[MACE-MPA-0 (machine-learned potential)] Co3FePdNi3 [P4mm]: elastic stiffness coefficient c44 = 131.7 GPa, Hill-averaged Poisson ratio = 0.280, polycrystalline P-wave velocity = 6.068 km/s, transverse elastic wave velocity in the polycrystal = 3.353 km/s, θD from the mean sound velocity = 489.5 K
[HSE] Sr2ZnO3 [P-3m1]: conduction-band effective mass = 0.34 m_e
[AM05] Sr2Cu2O5 [Pbam], -2% uniaxial strain along [001]: density of states within about 0.4 eV of the Fermi energy = 0.545 states/eV per atom
[r2SCAN+rVV10] Hf4NiPd7Zn4 [P-43m]: atomic volume = 15.6 A^3/atom
[PBEsol+DMFT] MoRh8 [I4/mmm], biaxially strained by -3% in the (001) plane: largest paramagnetic-state d-shell local moment at long times = 0.097 μB, maximum equal-time d-shell moment = 1.771 μB, quasiparticle mass enhancement = 1.188
[optB88-vdW] TaMo3S7Se [Cm]: computed band gap Eg = 0.00 eV
[MACE-MPA-0 (machine-learned potential)] ScMnPd2 [P4/mmm]: elastic stiffness coefficient c44 = 69.84 GPa, Hill-averaged Poisson ratio = 0.354, polycrystalline P-wave velocity = 4.676 km/s, transverse elastic wave velocity in the polycrystal = 2.225 km/s, θD from the mean sound velocity = 294.4 K
[PBEsol+DMFT] Ta6VRu [I4/mmm]: largest paramagnetic-state d-shell local moment at long times = 0.545 μB, maximum equal-time d-shell moment = 1.897 μB, quasiparticle mass enhancement = 1.192
[optB88-vdW] RuAl2 [Pnma]: computed band gap Eg = 0.00 eV; vs expt.: RuAl2 (Fddd): band gap 0.3 eV (polycrystal, 95% dense, Arrhenius fit of resistivity above 500 K)
[WC] Cu4SrCS [P-6m2]: density of states within about 0.2 eV of the Fermi energy = 0.255 states/eV per atom
[MN15] SnMgS2 [I-42d]: computed minimum direct energy gap = 3.069 eV
[PBEsol+U] MnBeSe2 [P-4m2], ↑↑ spin arrangement: atomic volume = 21.2 A^3/atom